With HSE06 hybrid DFT, we obtain for cubic GaCo2Zn (space group Fm-3m, cubic) a ΔH_f of 0.08 eV per atom. Calculations on monoclinic ordered K3AgI0.5Br1.5 (space group C2, monoclinic) with DFT (PBEsol) (remark: doubtful) yield a direction-averaged hole mass m_h (harmonic mean) of 1.718 m0. Calculations on SiGe (space group P-4m2) with MACE-MPA-0 (machine-learned potential) yield a volume of 21.7 Å³/atom. With TASK, we obtain for rhombohedral perovskite AlLaO3 (+2.25% shear, axes [1-100] and [11-20]) a calculated minimum direct energy gap of 5.028 eV. In the lab, unstrained AlLaO3 (R-3c) shows a band gap of 5.6 eV (single crystal, optical measurement). With HSE06 hybrid DFT, we obtain for tetragonal Au5YAs (space group P4/mmm, tetragonal) an electronic density of states near the Fermi level (within about 0.2 eV) of 0.368 states/eV per atom. With HSE06 hybrid DFT, we obtain for KRbAg2ZrTe4 (space group P2) a crystallographic density D_x of 4.898 g/cm3, an average nearest-neighbor distance of 3.004 angstrom, a unit-cell parameter a of 6.559 angstrom, a length of lattice vector b of 6.543 angstrom, a c lattice constant of 8.059 angstrom and a conventional-cell β of 112.6 deg. Calculations on tetragonal CuO (space group P4_2/mmc, tetragonal) (under uniaxial strain of +2.4% in the [001] direction) with r2SCAN meta-GGA yield a resistivity ρ at 300 K of 34.7 uOhm cm. With r2SCAN+D3(BJ), we obtain for trigonal TiVS3Se (space group P3m1, trigonal) an elastic stiffness constant C13 of 12.26 GPa, an elastic stiffness constant C33 of 45.13 GPa, an elastic stiffness constant C44 of 16.09 GPa, a largest local magnetic moment (spin contribution) of 1.176 μB and a polycrystalline Poisson's ratio ν (Hill average) of 0.233. With TPSS, we obtain for w-BN (under uniaxial strain of -2.4% in the [1-100] direction) a calculated VBM–CBM gap of 5.11 eV. When unstrained BN (phase not stated) is measured, the band gap is 5.9 eV (298 K). With r2SCAN meta-GGA, we obtain for Pt an electronic density of states near the Fermi level (within about 0.2 eV) of 1.746 states/eV per atom, a ⟨v_F⟩ of 4.385 10⁵ m/s, an intraband plasma frequency ω_p (isotropic average) of 8.883 eV and a mean ρ_0 × λ over crystal directions of 3.588 10⁻¹⁶ Ω m². Experiment gives it a plasma energy of 5.15 eV (Drude fit by eye to infrared optical constants). With r2SCAN meta-GGA, we obtain for tetragonal Al2GaP2Sb (space group I-4m2, tetragonal) (under uniaxial strain of -3.6% in the [001] direction) a volume of 22.9 Å³/atom. Calculations on PbBiVO5 (space group P-1) (-1.5% uniaxial strain along [001], other dimensions held) with DFT (PBEsol) yield a minimum optical phonon frequency ω_min at the Γ point (imaginary modes negative) of 43.13 1/cm, an orientationally averaged electronic relative permittivity ε_r,∞ of 5.450 and a mean long-wavelength refractive index of 2.335. With PET-OMat-S (machine-learned potential), we obtain for SrCa2Al2As4 (space group C2/m) a volume of 27.0 Å³/atom. Calculations on tetragonal Al2RhNb (space group P4/mmm, tetragonal) with rev-vdW-DF2 yield an electronic density of states near the Fermi level (within about 0.2 eV) of 0.385 states/eV per atom. Calculations on tetragonal Zn2AgMg (space group P4/mmm, tetragonal) with DFT (PBEsol) yield a bulk elastic modulus of 79 GPa. Calculations on tetragonal Ni2KSe2 (space group I4/mmm, tetragonal) (under 12 GPa) with DFT-LDA yield a volume of 15.8 Å³/atom. As measured, Ni2KSe2 (I4/mmm) at ambient pressure has a volume of 20.49 Å³/atom (300 K, diffraction).